Computed values

We ran GW (G0W0@LDA) on B1 lithium chloride ((001) in-plane biaxial strain of +1%) and found that its calculated electronic band gap is 9.10 eV. Experiment gives unstrained LiCl (NaCl structure, Fm-3m) a band gap of 9.5 eV (approximate value).
We ran rev-vdW-DF2 on O5SeSn6 in Amm2, no. 38 and found that its E_form is -1.08 eV per atom.
When BaSrZrSnO6 in F-43m (+1.2% biaxial strain in the (001) plane) is calculated with HSE06@PBE, the calculated electronic band gap is 5.91 eV.
We ran PET-OMAD-S (machine-learned potential) on alpha-Si3N4 in P31c (+0.75% biaxial strain in the (0001) plane) and found that its strain-induced change in total energy is 1.736 meV atom⁻¹ and its average in-plane normal stress (+ tensile, − compressive) is 3.434 GPa.
When scandium lutetium aluminum oxide (ScLuAl2O6) in P-3m1, no. 164 is calculated with GGA-PBE, the average electron effective mass is 0.42 m_0.
We ran PET-MAD-S 1.6 (machine-learned potential) on CaAg in Cmcm and found that its E_form is -0.31 eV per atom. Experiment gives it a formation enthalpy of -56 kJ/mol (by solution calorimetry).
When As2Ga3P in I-4m2, no. 119 (lattice fixed to that of In3PAs2) is calculated with GGA-PBE (remark: doubtful), the VRH shear modulus G is 27.58 GPa, the VRH-averaged elastic modulus E is 54.07 GPa, the c11 is 55.49 GPa, the c12 is -4.74 GPa, the c13 is 0.75 GPa and the c33 is 51.55 GPa.
When intermetallic SrCa6Cd in P4/mmm, no. 123 is calculated with GGA-PBE (remark: doubtful: it includes the strain energy of another functional's geometry), the E_form is -0.03 eV per atom.
We ran PBE+D3(BJ) on tungsten molybdenum selenide (W3MoSe8) in Imm2, no. 44 (+2% biaxial strain in (010), no Poisson relaxation) and found that its strain-induced change in total energy is 10.84 meV atom⁻¹ and its average in-plane normal stress (+ tensile, − compressive) is 4.315 GPa.
When NbO4Sb in P21/c, no. 14 is calculated with GGA-PBEsol, the E_form is -2.14 eV per atom.
We ran GGA-PBEsol on Y3ScIn2N6 in Pmmm (+2% biaxial strain in the (001) plane) and found that its strain-induced change in total energy is 11.77 meV atom⁻¹ and its average in-plane normal stress (+ tensile, − compressive) is 7.120 GPa.
When CeO2 (ceric oxide) in I41/amd, no. 141 is calculated with GGA-PBEsol, the calculated lowest direct bandgap is 1.734 eV. Measurements on CeO2 (cubic fluorite, Fm-3m) find a smallest direct gap of 3.27 eV (powder, UV-vis absorption).
When yttrium scandium indium nitride (YSc2In3N6) in P4mm, no. 99 (P4mm configuration, 0% heteroatomic pairs) is calculated with DFT-LDA (remark: doubtful: it includes the strain energy of another functional's geometry), the relative energy vs. the P4mm ordering with 40% heteroatomic pairs is -9.638 meV atom⁻¹.
When cadmium beryllium selenide (Cd5BeSe6) in P-3m1, no. 164 is calculated with GGA-PBEsol, the cell volume per atom is 20.9 Å³ per atom.
When Hg3Pb3S2Se4 in P4mm, no. 99 is calculated with GGA-PBE (remark: doubtful), the N(E) within ~0.4 eV of EF is 0.210 states/eV per atom.
We ran GGA-PBEsol on face-centered cubic titanium and found that its N(E) within ~0.2 eV of EF is 1.641 states/eV per atom, its average vF is 3.581 10⁵ m/s and its total energy relative to the hexagonal close-packed (A3) phase is 56.97 meV atom⁻¹.
When AsIn2Sb in Cm, no. 8 is calculated with PET-OMat-S (machine-learned potential), the cell volume per atom is 33.1 Å³ per atom.
We ran TPSS on C2Ti3 MXene in P63/mmc, no. 194 (pressure: 8 GPa) (remark: doubtful) and found that its N(E) within ~0.2 eV of EF is 0.275 states/eV per atom.
We ran DFT-LDA on sodium lithium bismuth oxide (NaLiBi2O6) in R3, no. 146 and found that its E_form is -1.35 eV per atom.
We ran r²SCAN on V7BiO12 in Cm and found that its net magnetization is 0.70 μB per atom.
We ran CHGNet 0.3.0 (machine-learned potential) on rhombohedral Al4C3 in R-3m (+1.5% biaxial strain in the (0001) plane) and found that its cell volume per atom is 11.9 Å³ per atom. In experiments on unstrained Al4C3 (R-3m), the volume is 11.42 Å³/atom (diffraction).
We ran PBE+D3(BJ) on In2SSe in P-6m2, no. 187 and found that its average electron effective mass is 0.10 m_0.
We ran GGA-PBE on tetragonal tungsten silicide in I4/mmm, no. 139 ((100) in-plane biaxial strain of -2.25%) and found that its N(E) within ~0.2 eV of EF is 0.098 states/eV per atom, its strain-induced change in total energy is 23.62 meV atom⁻¹ and its average in-plane normal stress (+ tensile, − compressive) is -12.61 GPa.
We ran GGA-PBE on zincblende GeSn and found that its mass density is 5.290 g/cc, its average nearest-neighbor distance is 2.692 angstrom, its lattice parameter along the a axis is 6.216 angstrom and its mean Sn-site bond distance (CN = 4) is 2.692 angstrom.
We ran PBE+D4 on potassium lithium bromide (KLiBr3) in R-3c, no. 167 and found that its N(E) within ~0.2 eV of EF is 1.091 states/eV per atom.
We ran GGA-PBE on YIn2N3 in Immm (on the lattice of YSc2N3) and found that its calculated electronic band gap is 0.70 eV.
We ran DFT-LDA on La2AgZnSb4 in P-4m2 and found that its cell volume per atom is 25.1 Å³ per atom.
When As3Ga3In2N2 in Imm2, no. 44 is calculated with GGA-PBEsol, the calculated electronic band gap is 0.00 eV.
When ZnSiN2 (zinc silicon nitride) in P3m1, no. 156 (under uniaxial strain of +0.5% in the [0001] direction) is calculated with PET-OMAD-S (machine-learned potential) (remark: without LO-TO splitting), the maximum zone-center phonon frequency (no LO-TO splitting) is 996 cm^-1.
When Te2MoO9 in P4/mmm is calculated with PET-OMat-S (machine-learned potential) (remark: without LO-TO splitting), the maximum zone-center phonon frequency (no LO-TO splitting) is 824 cm^-1.
We ran PET-OMat-S (machine-learned potential) on a two-dimensional structure of Ga4S3Se (uniaxially strained in-plane by +0.8%, normal to a shortest lattice vector) and found that its strain-induced change in total energy is 0.384 meV atom⁻¹ and its uniaxial membrane stress (negative in compression) is 0.520 N/m.
When Co2Pd in P-6m2 is calculated with GGA-PBEsol, the calculated electronic band gap is 0.00 eV.